DFT results

tetragonal ScCoNiGe2 (I-4m2, No. 119), neutral C at an interstitial site, 25-atom cell | DFT-HSE06 | average DOS within approximately ±0.4 eV of the Fermi level: 0.253 states/eV per atom | spin polarisation in the vicinity of the Fermi level: 2.11 % | total spin magnetic moment of the cell: 7.996 Bohr magnetons | maximum site-projected spin moment: 1.613 Bohr magnetons
orthorhombic OsOCl2 (Immm, No. 71), F atom occupying an O lattice site, 1 in 9 | DFT (LDA) (remark: doubtful: it includes the strain energy of another functional's geometry) | substitutional energy: 0.36 eV
orthorhombic CaNi2O5 (Cmcm, No. 63), Cu atom occupying a Ni lattice site, 25% Cu | HISS (remark: not the ground state; doubtful) | total spin magnetic moment of the cell: 7 Bohr magnetons
hexagonal perovskite Ba5Ta4O15, Nb atom occupying a Ba lattice site (site 1 of 3), 1 in 5 | DFT-HSE06 (remark: doubtful: the cell may not be fully relaxed) | calculated largest gap near E_F: 2.181 eV | calculated energy of the lowest unoccupied state relative to the highest occupied state: 1.756 eV; vs experiment: undoped Ba5Ta4O15 (P-3m1): band gap 4.5 eV (powder, diffuse reflectance)